Simulation summary

Calculations on TaMoSTe3 (P3m1, no. 156) with PBE+D3(BJ) yield a density ρ of 8.307 g/cc, a mean distance to the closest neighbouring atom of 2.643 Å, a lattice parameter a of 3.471 Å, a cell parameter along the c axis of 13.25 Å and an avg. NN distance at the Ta site (3 neighbors) of 2.470 Å. In experiments on Cu3Au (Pm-3m), the volume is 13.08 Å³/atom (diffraction). Calculations on L12 Cu3Au with EAM (force field) yield a V/N of 13.2 Å3/atom. Calculations on GeSi5 (C2/m) (-0.5% uniaxial strain along [001]) with GFN1-xTB (tight binding) yield an energy difference ΔE with respect to the unstrained lattice of 0.261 meV atom⁻¹ and a longitudinal stress in uniaxial tension (+) or compression (−) of -0.746 GPa. With WC, we obtain for the scandium yttrium aluminum nitride Sc3Y2Al3N8 (Cm, no. 8) (lattice parameters set to Sc3In2Al3N8 values) a theoretical lowest direct band-gap energy E_dir of 0.757 eV. Calculations on the lutetium scandium tantalum oxide LuScTa2O8 (P2, no. 3) (biaxial ε_∥ = -2.25%, (001) plane) with DFT (PBEsol) yield an average electron effective mass of 1.39 m0. With DFT-LDA, we obtain for the hafnium zirconium titanium oxide Hf2ZrTiO8 (P-42m, no. 111) a static ε_r of 30.8. With r2SCAN meta-GGA, we obtain for the sodium lithium bismuth sulfide NaLi2Bi3S6 (C2/m, no. 12) (biaxial ε_∥ = -1.5%, (010) plane) a V/N of 21.9 Å3/atom. With MACE-MPA-0 (machine-learned potential), we obtain for Ga6NP2As3 (P3m1) a V/N of 20.7 Å3/atom. Calculations on a nanosheet of GeS with DFT (PBE) yield an electron affinity (EA) of 3.34 eV. Calculations on the Pt-Cu compound Pt3Cu (P-6m2, no. 187) with DFT (PBEsol) yield a product of resistivity and electron mean free path in the ab plane of 4.809 10⁻¹⁶ Ω m² and a ρ_0λ along c of 8.289 10⁻¹⁶ Ω m². With DFT (PBEsol), we obtain for SnSi3 (P-4m2) (remark: without LO-TO splitting) a maximum zone-center phonon frequency (no LO-TO splitting) of 454 1/cm. In the lab, Sn2Fe (I4/mcm) shows an ordered moment of 1.7 μB (for Fe, at 5 K). Calculations on CuAl2-type Sn2Fe (alternating spin-up and spin-down (110) planes) with DFT (PBEsol) yield a density of states within about 0.4 eV of the Fermi energy of 0.544 states/eV per atom, a maximum local spin moment of 1.658 Bohr magnetons and a ΔE relative to the FM-initialized calculation of -32.96 meV per Fe atom.